First-principles data

r²SCAN run on Hf4CN3 (Pm-3m), neutral N antisite on the C site, 32-atom cell finished: density of electronic states g(E) within roughly 0.4 eV on either side of the Fermi level = 0.276 states/eV per atom
PET-OMAD-S+D3(BJ) (machine-learned potential) run on ordered In0.375Ga0.625Se (Cm) finished: arithmetic mean of the Voigt and Reuss shear moduli = 19.61 GPa, VRH Young's modulus = 49.91 GPa, νH = 0.273
MACE-MPA-0+D3(BJ) (machine-learned potential) run on YScAlN3 (P3m1), (11-20) facet, 9.5 Å film finished: surface energy γ = 2.30 J/m^2
PBEsol run on rock-salt strontium selenide (Fm-3m), (1 1 0) facet, 11.0 Å film finished: ionization potential (IP) = 4.04 eV
PBEsol run on MnFePdSi (F-43m) finished: V/N = 12.3 Å³/atom
LDA run on Janus PtSSe (P3m1), nanosheet, 1 layer (remark: doubtful) finished: ionization potential (IP) = 5.56 eV
PBE+D3(BJ) run on In9AlGa2Te3Se9 (P31m) finished: excess enthalpy over a mechanical mixture of P3m1 In3GaTeSe3 and P3m1 In3AlTeSe3 = -1.454 meV/atom
PBEsol run on MgZn3S3Se (R3m) finished: a = 3.888 Å, c-axis length = 38.19 Å
PBE run on D1a WNi4, (0 0 1) facet, 5.3 Å film finished: workfunction = 4.77 eV
r²SCAN run on Hg2ZnTe3 (C2), Ag substituting for Hg, 1 in 8 finished: a = 7.350 Å, b = 4.770 Å, c-axis length = 10.26 Å, mean dopant-site bond length (CN = 2) = 2.721 Å, volume change per atom = -3.098 %
PBE run on ordered AlP0.5As0.5 (P3m1), neutral Al monovacancy (next to 1 As and 3 P), 36-atom cell finished: mean radial displacement of the defect's first coordination shell (positive outward) = -0.042 Å, largest displacement of a host atom = 0.229 Å
r²SCAN run on GaInO3 (R-3), (0001) surface, 9.4 Å film finished: electron affinity = 3.98 eV
r²SCAN run on zirconium nitride (ZrN) (P6_3/mmc), (10-10) facet, 11.0 Å film finished: workfunction = 4.02 eV [measured: ZrN (Fm-3m): work function = 3.9 eV]
PBE run on Li2TaNbO6 (Amm2), (0 1 0) facet, 9.8 Å film finished: ionization potential (IP) = 7.37 eV
PBE+D3(BJ) run on beta-AuSe (C2/m), neutral Se vacancy, 36-atom cell finished: mean radial displacement of the defect's first coordination shell (positive outward) = -0.660 Å, largest displacement of a host atom = 1.708 Å
PBEsol run on ReO3-type tungsten(VI) oxide finished: a = 3.808 Å [measured: a = 3.772 Å (powder)]
PBE run on Ni2Cu2Al3 (C2/m), (0 0 1) facet, 5.9 Å film finished: surface energy γ = 1.74 J/m^2
PET-OMat-S (machine-learned potential) run on strontium hydride bromide (SrHBr) (P4/nmm) finished: V/N = 22.4 Å³/atom [measured: volume = 21.99 Å³/atom (diffraction)]
PBE run on RbCd4As3 (C2/m) (remark: doubtful) finished: density of electronic states g(E) within roughly 0.4 eV on either side of the Fermi level = 0.077 states/eV per atom
PBE run on WMoSi4 (P21/m), (010) surface, 9.0 Å film finished: workfunction = 4.15 eV
LDA run on H4FeMnO4 (P2/m), nanosheet, 1 layer (remark: not the ground state) finished: magnetic moment per atom = 0.57 μB per atom
PET-OMat-S (machine-learned potential) run on Si3C (P-4m2), neutral Si vacancy (next to 4 Si), 32-atom cell, Si-rich finished: formation enthalpy = -0.53 eV
MACE-MPA-0 (machine-learned potential) run on L1₁-ordered PtCu, (11-20) facet, 8.1 Å film finished: surface energy γ = 1.87 J/m^2
r2SCAN+rVV10 run on orthorhombic Ti3Sn, (0 0 1) facet, 4.7 Å film finished: workfunction = 4.35 eV